formula & symmetry & case & method & remark & result & lab value \\
\hline
Pd$_{2}$B & Pnnm, No. 58 & Zn$_\text{Pd}$ center, 1 in 16 & HSE06 & - & density of states within about 0.4 eV of the Fermi level 0.193 states/eV per atom & - \\
Cr$_{7}$V$_{6}$ & R-3m, No. 166 & - & HSE06 & - & density of states within about 0.4 eV of the Fermi level 0.613 states/eV per atom & - \\
L11 AgPd & - & neutral Ag$_\text{Pd}$ center, 32-atom cell & PBEsol & - & density of states within about 0.4 eV of the Fermi level 0.474 states/eV per atom & - \\
CuAu$_{4}$ & C2/m, No. 12 & neutral Au$_\text{Cu}$ center, 30-atom cell & PBEsol & - & density of states within about 0.4 eV of the Fermi level 0.284 states/eV per atom & - \\
V12IrRh3 & Fm-3 & - & mBEEF & - & density of states within about 0.4 eV of the Fermi level 0.836 states/eV per atom & - \\
In$_{2}$ZnLaMg & I-4m2, No. 119 & neutral V$_\text{In}$ center, 25-atom cell & PBEsol & - & density of states within about 0.4 eV of the Fermi level 0.498 states/eV per atom & - \\
GaCoV$_{3}$Se$_{8}$ & R3m, No. 160 & P$_\text{Se}$ center (next to 1 Ga and 3 V), 1 in 16 & MS-PBEl & doubtful: the average over energy may be far from the value at the Fermi level itself, and can even change the other way & density of states within about 0.4 eV of the Fermi level 0.273 states/eV per atom; spin polarisation near the Fermi level 60.63 % & - \\
PdPtTi & Pnma, No. 62 & neutral Ti$_\text{Pd}$ center, 24-atom cell & PBEsol & - & density of states within about 0.4 eV of the Fermi level 0.748 states/eV per atom & - \\
AgAuHf & I4mm, No. 107 & - & r2SCAN & - & density of states within about 0.4 eV of the Fermi level 0.449 states/eV per atom & - \\
ordered Hf$_{0.5}$Zr$_{0.5}$N & P-6m2, No. 187 & Ta$_\text{Hf}$ center, 25% Ta & r2SCAN & - & density of states within about 0.4 eV of the Fermi level 0.279 states/eV per atom & - \\
Al$_{2}$Cu$_{5}$Ni & P4/mmm, No. 123 & - & OFR2 & - & density of states within about 0.4 eV of the Fermi level 0.377 states/eV per atom & - \\
WTaSi & Pnma, No. 62 & - & r2SCAN & - & density of states within about 0.4 eV of the Fermi level 0.564 states/eV per atom & - \\
La$_{4}$GeAs$_{2}$ & I-42d, No. 122 & Cu$_\text{Ge}$ center, 1 in 4 & r2SCAN+rVV10 & - & density of states within about 0.4 eV of the Fermi level 0.802 states/eV per atom & - \\
Heusler FeCo$_{2}$Si & - & - & PBEsol & - & density of states within about 0.4 eV of the Fermi level 1.183 states/eV per atom; spin polarisation near the Fermi level -68.62 %; largest spin moment on one atom 2.652 μB; magnetocrystalline anisotropy (positive for an easy axis) 0.000 meV/atom; magnetocrystalline anisotropy per volume (positive for an easy axis) 0.000 MJ/m³; orbital moment of the most magnetic element 0.066 μB & ordered moment 2.6 μB (L2_1 full Heusler, for Fe, 300 K, XMCD at L2) \\
CaCu2Zn2 & I4/mmm & Ga substituting for Zn, 1 in 10 & HSE06 & - & density of states within about 0.4 eV of the Fermi level 0.368 states/eV per atom & - \\
VTa$_{4}$HfC$_{4}$ & P2/m, No. 10 & neutral C$_\text{i}$ center, 30-atom cell & HSE06 & - & density of states within about 0.4 eV of the Fermi level 0.307 states/eV per atom & - \\
Fe$_{4}$YbGe$_{2}$ & P4$_{2}$/mnm, No. 136 & - & rMS-RPBEl & 4f moments left out & density of states within about 0.4 eV of the Fermi level 0.829 states/eV per atom; spin polarisation near the Fermi level -23.00 %; largest spin moment on one atom 1.864 μB & - \\
Ni$_{8}$ZrLaB$_{2}$ & P6/mmm, No. 191 & neutral Zr$_\text{Ni}$ center (6-fold site), 36-atom cell & HSE06 & - & density of states within about 0.4 eV of the Fermi level 0.402 states/eV per atom & - \\
Ag$_{2}$Pd$_{9}$Cr & P4/mmm, No. 123 & Cd$_\text{Pd}$ center (site 1 of 4), 1 in 18 & LDA & not the ground state & density of states within about 0.4 eV of the Fermi level 1.056 states/eV per atom; spin polarisation near the Fermi level 20.69 %; largest spin moment on one atom 2.681 μB & - \\
SnIn$_{3}$Au$_{2}$ & P-4m2, No. 115 & neutral In$_\text{Au}$ center, 24-atom cell & r2SCAN+rVV10 & - & density of states within about 0.4 eV of the Fermi level 0.330 states/eV per atom & - \\
Ga$_{8}$Ni$_{4}$Ca & C2/m, No. 12 & Pt$_\text{Ni}$ center, 1 in 8 & HISS & - & density of states within about 0.4 eV of the Fermi level 0.241 states/eV per atom & - \\
Cu$_{3}$AsS$_{4}$ & P-43m, No. 215 & Sn$_\text{S}$ center, 1 in 16 & r2SCAN & - & density of states within about 0.4 eV of the Fermi level 0.305 states/eV per atom & - \\
Ba3CaNi & R-3m & Zn substituting for Ni, 1 in 7 & LDA & - & density of states within about 0.4 eV of the Fermi level 0.985 states/eV per atom & - \\
InIr$_{2}$Sr$_{2}$Si & P4mm, No. 99 & neutral V$_\text{Sr}$ center (9-fold site), 24-atom cell & r2SCAN+SOC & - & density of states within about 0.4 eV of the Fermi level 0.376 states/eV per atom & - \\